r²SCAN gives HfZr₂Ni₂(211) (P4/mbm, tetragonal) (without spin polarization) a surface energy of 1.89 J/m². r²SCAN gives SrY₃Si₄ (P2₁/m, monoclinic) a formation energy of -0.78 eV per atom. r²SCAN predicts that the (331) surface of Ir2FeGa (Fm-3m) has a work function of 4.83 eV. GGA-PBEsol gives rock salt vanadium monocarbide a volume of 8.7 Å³ per atom. Measurements on it find a volume of 9.14 Å³/atom (diffraction). r²SCAN predicts that Ti2TaO2N (Pm) has a volume of 10.6 Å³ per atom. r2SCAN+U+rVV10 gives SrNi4O8 (R-3m) a density of 4.55 g/cm³ and an energy above competing phases of 63 meV/atom. HSE06 (on a learned potential's structures, which DFT didn't relax again where its forces were small, with any size correction from that potential's own relaxations, and in HSE06's lattice) gives double perovskite LiLa₂TaO₆ (ion: Cu, by: interstitial, directions: 1) (remark: here with no correction for the supercell's size) a migration barrier for interstitial Cu along the easiest path, by HSE06 of 1.33 eV. r²SCAN gives iron palladium (FePd) (P3̄m1, trigonal) a volume of 13.7 Å³ per atom. r2SCAN+rVV10 predicts that NaNbS₆(021) (Cc, monoclinic) has a surface energy of 0.26 J/m². r²SCAN predicts that TiMo₂Al (Fm3̄m, cubic) (remark: the magnetic order is undecided) has a largest atomic moment of 0.26 μB, a magnetisation of 0.18 T, a size of the spin polarisation at Fermi level of 12 % and a lead of parallel spins over the best other order of 1 meV per magnetic atom. r²SCAN predicts that the (100) surface of Pt4AlSnGe2 (Cmc21) has a surface energy of 1.14 J/m². r²SCAN gives Li₁₄MnO₈H (Cm, monoclinic) a net magnetic moment of 0.00 μB per atom. r²SCAN predicts that TaMoN2 (P3m1) has a formation energy of -0.90 eV per atom. r²SCAN predicts that CaY₃Ge₃ (R3c, rhombohedral) has a shear modulus of 36 GPa and a Young's modulus of 90 GPa. r²SCAN gives Nb₂In₂C (P6₃/mmc, hexagonal) a density of 7.99 g/cm³, a cohesive energy of 5.48 eV/atom and a states at Fermi level of 0.417 per eV per atom. r²SCAN predicts that L10 TiGa (P4/mmm) has a computed band gap of 0.00 eV. GW (G0W0@r2SCAN) predicts that AlSiCN (P3m1, trigonal) has a computed band gap of 4.92 eV. r²SCAN predicts that La₃Cu₃Sb₄ (I4̄3d, cubic) has a volume of 24.2 Å³ per atom. optB86b-vdW predicts that GaS₂ (Pmm2, orthorhombic) has a formation energy of -0.42 eV per atom. r2SCAN+rVV10 gives CsSc₅Zr₂Te₁₂ (C2/m, monoclinic) a mean surface energy of the equilibrium shape of 0.33 J/m², a share of the equilibrium shape on its main form of face of 51 %, a flatness of the equilibrium shape of 2.23, an elongation of the equilibrium shape of 1.07, a sphericity of the equilibrium shape of 0.80 and a formation energy of a 5 nm particle of -1.220 eV per atom. r²SCAN gives CoAlGeO₅(101) (P1̄, triclinic) (without spin polarization) a surface energy of 1.42 J/m². r2SCAN+rVV10 predicts that 1T-TaSe2 (P-3m1) has a density of 8.48 g/cm³, a cohesive energy of 5.49 eV/atom and a states at Fermi level of 0.53 per eV per atom. As measured, it has a density of 8.569 g/cm³ (1T). r²SCAN predicts that LiIrGa2 (Fm-3m) has a volume of 13.7 Å³ per atom. When it is measured, the volume is 13.53 Å³/atom (diffraction). r2SCAN+rVV10 predicts that SrCa₃Se₄ (Cmmm, orthorhombic) has a density of 4.03 g/cm³, an energy above competing phases of 12 meV/atom and a cohesive energy of 4.76 eV/atom.